## CdSiN2 (P-6m2)
PBEsol+D3(BJ) results
formation energy: 0.88 eV per atom

## Li2AuAs (Fm-3m)
PW91 results
min. optical phonon freq. at Γ (imag. as negative): 77.49 cm^-1

## trigonal elemental selenium (P3221)
r²SCAN results
CBM effective mass: 0.29 m₀

## molybdenum(IV) selenide (Pa-3), keeping the RuSe2 lattice
SCAN results
density of states within about 0.4 eV of the Fermi energy: 0.280 states/eV per atom
spin polarisation near the Fermi level: -37.49 %
maximum site-projected spin moment: 1.935 μ_B

## AlGaNAs (P3m1)
GGA-PBE results
density of states within about 0.2 eV of the Fermi energy: 0.102 states/eV per atom

## rubidium hexafluoronickelate(IV) (Fm-3m)
MACE-MPA-0 (machine-learned potential) results
volume per atom: 18.3 Å³/atom
observed: volume 16.83 Å³/atom (diffraction)

## Ga2CuAuO4 (P-6m2), under 9 GPa
GGA-PBEsol results
volume change: -4.789 %

## Co5Fe3B4 (Amm2)
PET-OMat-S (machine-learned potential) results
min. optical phonon freq. at Γ (imag. as negative): 139.0 cm^-1

## wurtzite AlSb (P63mc), +1.6% biaxial strain in the (0001) plane
GGA-PBEsol results
lattice parameter a: 4.419 Å
unit-cell edge length c: 7.103 Å
calculated density: 4.111 g/cm³
avg. NN distance r_NN: 2.683 Å
shortest Sb–neighbor distance in the first coordination shell: 2.683 Å
longest Sb bond length in the first coordination shell: 2.695 Å
observed: unstrained AlSb (F-43m): density 4218 kg/m³ (298 K)

## AgLi4Br5 (I4/mmm), under 0.5 GPa
GGA-PBE results
lattice parameter a: 3.953 Å
unit-cell edge length c: 27.94 Å
calculated density: 4.071 g/cm³
avg. NN distance r_NN: 2.718 Å
shortest Br–neighbor distance in the first coordination shell: 2.696 Å
longest Br bond length in the first coordination shell: 2.944 Å

## CdZnBe2O4 (Pm), under uniaxial strain of -1.5% in the [100] direction, other dimensions fixed
GGA-PBE results
calculated minimum direct band gap: 1.562 eV

## AlIn5P6 (P-4m2)
GFN1-xTB (tight binding) results
G_VRH: 26.86 GPa
Young's modulus (Voigt–Reuss–Hill average): 71.35 GPa
C11: 110.9 GPa
C12: 41.58 GPa
C13: 57.15 GPa
C33: 88.90 GPa